Calculations on Al<sub>2</sub>PdLi in Fm-3m with DFT (LDA) yield a computed electronic band gap of 0.00 eV.
Calculations on Pd in Fm-3m (+2.4% uniaxial strain along [001]) with DFT (LDA) yield a computed electronic band gap of 0.00 eV. When unstrained Pd (Fm-3m) is measured, the band gap is 0 eV (a metal, no gap).
Calculations on Ga<sub>3</sub>Pt<sub>2</sub> in P-3m1 (on the lattice of Pt2Al3) with PW91 yield a computed electronic band gap of 0.00 eV.
With DFT (LDA), we obtain for TlYTe2 in R-3m (on the lattice of TlSbTe2) a computed electronic band gap of 0.00 eV.
Calculations on zinc-blende beryllium selenide with WC yield a computed electronic band gap of 3.69 eV. Measurements on it find a band gap of 4.2 eV.
With WC, we obtain for Rh in Fm-3m (at 20 GPa) a computed electronic band gap of 0.00 eV. In the lab, Rh (Fm-3m) at ambient pressure shows a band gap of 0 eV (a metal, no gap).
With optB88-vdW, we obtain for fluorite-type SrCl2 in Fm-3m (at 1 GPa) a computed electronic band gap of 5.18 eV. In the lab, SrCl2 (Fm-3m) at ambient pressure shows a band gap of 7.5 eV (Cl K and L2).
Calculations on yttrium hexaboride (YB<sub>6</sub>) in Pm-3m (+3% biaxial strain in the (001) plane) with DFT-r2SCAN yield a computed electronic band gap of 0.00 eV.
With DFT-PBEsol, we obtain for HfSiC<sub>2</sub> in R3m (-1% uniaxial strain along [0001]) a computed electronic band gap of 1.18 eV.
With DFT-r2SCAN, we obtain for Ti<sub>2</sub>WZrSi<sub>4</sub> in I-4m2 a computed electronic band gap of 0.00 eV.
Calculations on zinc-blende cadmium telluride in F-43m (at 4 GPa) with PW91 yield a computed electronic band gap of 0.95 eV. In the lab, CdTe (F-43m) at ambient pressure shows a band gap of 1.47 eV (300 K).
With optB88-vdW, we obtain for ZrTi<sub>3</sub>N<sub>4</sub> in P-6m2 a computed electronic band gap of 0.00 eV.
Calculations on AlBAs<sub>2</sub> in R3m with HSE03 yield a computed electronic band gap of 0.92 eV.
With DFT-PBEsol, we obtain for tetragonal lanthanum dicarbide (+2% uniaxial strain along [110]) a computed electronic band gap of 0.00 eV. Experimentally, unstrained LaC2 (I4/mmm) has a band gap of 0 eV (a metal, no gap).
With HSE06@PBE, we obtain for alpha-germanium telluride in R3m (at 2 GPa) a computed electronic band gap of 0.65 eV. In experiments on GeTe (distorted rock salt, R3m) at ambient pressure, the band gap is 0.6 eV.
Calculations on calcium selenate (CaSeO<sub>4</sub>) in I4<sub>1</sub>/a with HSE06@PBE yield a computed electronic band gap of 5.49 eV.
Calculations on Ruddlesden-Popper barium orthostannate (+1.6% uniaxial strain along [001]) with HSE06@PBE yield a computed electronic band gap of 4.34 eV.
With DFT (LDA), we obtain for zinc-blende ZnO (at 3 GPa) a computed electronic band gap of 0.63 eV. As measured, ZnO (zinc blende, F-43m) at ambient pressure has a band gap of 3.27 eV.
Calculations on AlB2-type scandium diboride with PW91 yield a computed electronic band gap of 0.00 eV. In the lab, it shows a band gap of 0 eV (a metal, no gap).
With GLLB-SC, we obtain for HgSrO<sub>2</sub> in R-3m (+1.5% biaxial strain in the (0001) plane, other dimensions held) a computed electronic band gap of 4.50 eV.
With WC, we obtain for germanium triphosphide (GeP<sub>3</sub>) in R-3m (on the lattice of SnP3) a computed electronic band gap of 0.00 eV.
With HSE06@PBE, we obtain for rosiaite-type lead metaantimonate (+2% biaxial strain in the (0001) plane) a computed electronic band gap of 2.76 eV. In experiments on PbSb2O6 (P-31m), the optical gap is 3.54 eV (taking the edge as indirect, at an unstated temperature, by diffuse reflectance, on a powder).
With HSE06+D3(BJ), we obtain for antifluorite lithium selenide a computed electronic band gap of 3.83 eV.
With GW (G₀W₀@PBE), we obtain for CdBeSSe in P3m1 (-2.25% biaxial strain in the (0001) plane) a computed electronic band gap of 1.69 eV.